DFT results

| formula | symmetry | case | functional | remark | atomic volume [Å³/atom] | experimental value |
|---|---|---|---|---|---|---|
| HfZrV2Si4 | Pmm2 | at 5 GPa | SevenNet-l3i5 (machine-learned potential) | doubtful: it relaxed to a cell whose proportions differ from the given one's by over 8% | 15 | - |
| Ga₄Sb₃As | P4̄3m | - | DFT-LDA | - | 26 | - |
| GeSi₂ | P3̄m1 | - | r²SCAN | - | 21 | - |
| CoSi | Fm-3m | - | GGA-PBE | - | 13 | - |
| CaFe2O4-type Co₂CaO₄ | - | uniaxially strained by +1% along [100] | PET-OMat-S (machine-learned potential) | - | 10 | - |
| Sr₂KAsCl₂ | P6̄m2 | - | PBE+D2 | - | 32 | - |
| ZnGeN2 | P3m1 | +0.75% biaxial strain in the (0001) plane | PET-OMat-S+D3(BJ) (machine-learned potential) | - | 12 | unstrained ZnGeN2 (Pna21): volume 11.40 Å³/atom (diffraction) |
| TaNb3C4 | C2/m | - | GGA-PBE | - | 11 | - |
| Fe₃SSe₂ | P6̄m2 | uniaxially strained by -2.4% along [11̄00] | GGA-PBE | - | 15 | - |
| Al₂Y | Fd3̄m | - | PW91 | - | 20 | - |
| Pb₂Pd | I4/mcm | +0.5% equibiaxial strain in (001) | optB86b-vdW | - | 24 | unstrained Pb2Pd (I4/mcm): volume 22.95 Å³/atom (diffraction) |
| MoWSe₄ | P3̄m1 | +3% equibiaxial strain in (0001) | GFN1-xTB (tight binding) | - | 20 | - |
| ZnMg₃S₄ | C2/m | -2.4% equibiaxial strain in (010) | GGA-PBEsol | - | 16 | - |
| CoB₂O₄F | P3₂ | - | PBE+U | - | 10 | - |
| Zr₃Ta₃Sb₂ | Pmm2 | - | PET-OMat-S (machine-learned potential) | - | 20 | - |
| InScN₂ | P3m1 | -1% equibiaxial strain in (0001) | PET-OMAD-S (machine-learned potential) | - | 15 | - |
| SnGeS₂ | Cm | +0.75% equibiaxial strain in (001) | DFT-LDA | - | 21 | - |
| rhombohedral GaLaO₃ | - | +0.75% equibiaxial strain in (0001) | GGA-PBEsol | - | 12 | unstrained GaLaO3 (R-3c): volume 11.91 Å³/atom (diffraction) |
| full-Heusler GaFeCo₂ | - | - | GGA-PBEsol | - | 11 | volume 11.80 Å³/atom (diffraction) |
| InScAl2O6 | Cm | - | MACE-MPA-0+D3(BJ) (machine-learned potential) | - | 11 | - |
| Pb2SbNbO6 | Amm2 | +0.8% biaxial strain in the (001) plane | GGA-PBEsol | - | 16 | - |
| MnFe4 | I4/mmm | +2% biaxial strain in the (001) plane | GGA-PBE | doubtful | 12 | - |
| PtPdAuIn | Pmm2 | -1% biaxial strain in the (001) plane | GGA-PBE | - | 17 | - |
| NaGe₅ | P4̄2₁m | uniaxially strained by +1% along [110] | r²SCAN | - | 21 | - |
| MnInF₄ | P4̄3m | - | MACE-MPA-0 (machine-learned potential) | not the ground state | 19 | - |
| AlBN₂ | P6̄m2 | pressurized to 1 GPa | MACE-MPA-0+D3(BJ) (machine-learned potential) | - | 11 | - |
| MnCuK₄F₈ | P4/mmm | - | PBE+U | - | 17 | - |
| NiZnAg₂F₇ | Imma | - | PBE+U | - | 13 | - |
| Fe₂H₃P₃O₉ | P6₃/m | - | MACE-MPA-0 (machine-learned potential) | not the ground state | 13 | volume 12.07 Å³/atom (293 K, diffraction) |
| CoW | P6̄m2 | - | SevenNet-0 (machine-learned potential) | - | 13 | - |
| NiCo₃RuSi₁₀ | Cm | pressurized to 12 GPa | PET-OMAD-S (machine-learned potential) | - | 12 | - |
| W2Ta | I4/mmm | - | rSCAN | - | 16 | - |